formula & space group & case & theory & remark & result & measured \\
\hline
Sn3Si5 & P3m1 & on the lattice of Ge3Si5 & r²SCAN & - & average nearest-neighbor distance ⟨d$_{NN}$⟩ 2.342 angstrom; mean distance d$_{avg}$ of the 4 nearest atoms from the Sn site 2.428 angstrom & - \\
Li2NiZrO4 & C2/m & -2.4% uniaxial strain along [010], other dimensions held & PW91 & - & net magnetization 0.25 μB per atom & - \\
SnSi3C4 & P-43m & - & GGA-PBE & - & electron effective mass m* 0.57 m0 & - \\
PtAu & Fd-3m & - & RPBE & - & density of states within about 0.4 eV of the Fermi energy 0.652 states/eV per atom & - \\
trigonal Ga$_2$AlP$_3$ & P3m1 & - & GGA-PBE & without LO-TO splitting & highest-frequency Γ mode without LO–TO splitting 430 1/cm & - \\
Sn5Ge & Cm & +2.4% biaxial strain in the (010) plane & GGA-PBEsol & - & lattice parameter along the a axis 24.04 angstrom; unit-cell parameter b 4.647 angstrom; length of lattice vector c 7.733 angstrom; ρ 5.482 g cm⁻³; average nearest-neighbor distance ⟨d$_{NN}$⟩ 2.750 angstrom; minimum first-shell distance around Ge 2.680 angstrom & - \\
orthorhombic LiGaAsCl & I2$_1$2$_1$2$_1$ & -1% biaxial strain in the (010) plane & GGA-PBEsol & - & ΔE vs. the undeformed cell 0.687 meV/atom; average in-plane stress (tensile positive) -0.447 GPa & - \\
monoclinic Sn$_3$GeSi$_2$N$_8$ & Pm & +1% biaxial strain in the (100) plane & MACE-MPA-0 (machine-learned potential) & - & volume per atom 14.0 Å³/atom & - \\
K2SnBr6 & P21/c & -1.5% biaxial strain in the (001) plane, other dimensions held & SevenNet-l3i5 (machine-learned potential) & doubtful: it relaxed to a cell whose proportions differ from the given one's by over 8% & ΔE vs. the undeformed cell 0.565 meV/atom; average in-plane stress (tensile positive) -0.177 GPa & - \\
MgZn2O3 & P3m1 & - & CHGNet 0.3.0 (machine-learned potential) & - & wavenumber of the lowest-lying optical phonon at the Brillouin zone centre (negative if imaginary) 53.42 1/cm & - \\
InAlO3 & R3m & - & GGA-PBEsol & - & K$_0$ 197 GPa & - \\
Pt3Cd & Pm-3m & on the lattice of Pt3Zn & r²SCAN & - & theoretical VBM–CBM gap 0.00 eV & - \\
body-centered cubic gold & - & - & GGA-PBEsol & - & volume per atom 17.1 Å³/atom & Au (Fm-3m): volume 16.88 Å³/atom (293 K, diffraction) \\
trigonal TiMoAl$_2$ & P3m1 & - & PET-MAD-S 1.6 (machine-learned potential) & - & wavenumber of the lowest-lying optical phonon at the Brillouin zone centre (negative if imaginary) -112.7 1/cm & - \\
Co2PtPd & Pmmm & - & EAM (force field) & - & wavenumber of the lowest-lying optical phonon at the Brillouin zone centre (negative if imaginary) 87.43 1/cm & - \\
rhombohedral Na$_3$H$_6$VO$_7$ & R3 & - & r²SCAN & - & theoretical smallest direct gap 4.265 eV & - \\